Calculated properties

Task: estimate the TASK result for TiW<sub>3</sub>S<sub>6</sub>Se<sub>2</sub> (R-3m, No. 166).
Answer: density of states N(E) averaged over approximately E<sub>F</sub> ± 0.4 eV 0.497 states/eV per atom

Task: estimate the DFT-PBEsol result for InSbSeTe<sub>2</sub> (C2, No. 5) (lattice parameters set to BiSbSeTe<sub>2</sub> values).
Answer: average nearest-neighbor distance ⟨d<sub>NN</sub>⟩ 2.797 Å and mean distance between the indium site and the 4 closest atoms 2.880 Å

Q: What does SCAN0 give for Rb2CaMgSb2 (P-4m2) (-1% uniaxial strain along [001])?
A: The computed smallest direct gap is 2.725 eV, the energy relative to the unstrained structure is 0.342 meV atom⁻¹ and the axial stress under uniaxial loading (tensile positive) is -0.264 GPa.

Q: What does DFT-PBEsol give for La2Fe2CoPtB4 (C222) (-0.75% uniaxial strain along [001])?
A: The density of states N(E) averaged over approximately E<sub>F</sub> ± 0.2 eV is 0.507 states/eV per atom, the energy relative to the unstrained structure is 0.756 meV atom⁻¹ and the axial stress under uniaxial loading (tensile positive) is -2.292 GPa.

Q: What does DFT-PBEsol give for CrPt<sub>4</sub>AuP (P4/mmm, No. 123)?
A: The atomic volume is 15.1 A^3/atom.

Task: estimate the DFT (r2SCAN) result for Ba<sub>2</sub>PbWO<sub>6</sub> (C2/m, No. 12).
Answer: K<sub>0</sub> 111 GPa

Q: What does DFT-PBEsol give for an isolated sheet of BiSbTe<sub>3</sub> (uniaxial strain of +2% parallel to the shortest primitive vector)?
A: The a is 4.366 Å, the b is 7.386 Å, the average nearest-neighbor distance ⟨d<sub>NN</sub>⟩ is 3.012 Å, the vertical distance between the top and bottom atoms is 7.378 Å, the minimum first-shell coordination distance d<sub>min</sub> of Te is 2.924 Å and the first-shell Te bond distance (max.) is 3.202 Å.

Q: What does PET-OMat-S (machine-learned potential) give for InSb (Cmcm, No. 63)?
A: The atomic volume is 29.4 A^3/atom.
In experiments on InSb (F-43m), the volume is 34.12 Å³/atom (diffraction).

Q: What does rev-vdW-DF2 give for CS<sub>2</sub> (P4<sub>2</sub>/mnm, No. 136) (remark: doubtful)?
A: The electron band mass is 1.11 m₀.

Q: What does PBEsol+D3 give for BeHgZnS3 (Imm2)?
A: The computed E<sub>g</sub> is 1.22 eV.

Q: What does r2SCAN+D3(BJ) give for C<sub>10</sub>H<sub>8</sub>Br<sub>2</sub>Fe (P2<sub>1</sub>, No. 4) (P = 1 GPa) (remark: without LO-TO splitting)?
A: The ω<sub>max</sub>(Γ) is 3260 cm^-1.
Measurements on C10H8Br2Fe (P21) at ambient pressure find a highest zone-centre phonon of 3110 cm⁻¹ (powder, 295 K, FTIR in KBr pellet).

Task: estimate the r2SCAN+rVV10 result for CdHg<sub>3</sub>Te<sub>4</sub> (I-42m, No. 121) (+2% (100) biaxial strain, out-of-plane dimension fixed).
Answer: energy relative to the unstrained structure 7.452 meV atom⁻¹ and half-trace of the in-plane stress tensor (compression negative) 1.648 GPa

Q: What does MACE-MPA-0 (machine-learned potential) give for Zr<sub>3</sub>Ni<sub>4</sub> (I4/mmm, No. 139)?
A: The Hill-averaged shear modulus G<sub>H</sub> is 47.76 GPa, the modulus of elasticity (Hill average) is 125.3 GPa, the stiffness matrix element C11 is 164.5 GPa, the stiffness matrix element C12 is 96.50 GPa, the stiffness matrix element C13 is 82.85 GPa and the stiffness matrix element C33 is 150.3 GPa.

Task: estimate the PET-OMat-S (machine-learned potential) result for GaVSe<sub>4</sub> (P-1, No. 2).
Answer: formation energy from the elements -0.41 eV per atom

Q: What does AM05 give for Zr<sub>2</sub>TeSe (P-6m2, No. 187)?
A: The atomic volume is 21.1 A^3/atom.

Task: estimate the DFT-PBEsol result for orthorhombic KNbO<sub>3</sub> (applied [001]–[100] shear of +4.5%) (remark: doubtful).
Answer: hole conductivity effective mass (directional harmonic mean) 1.576 m₀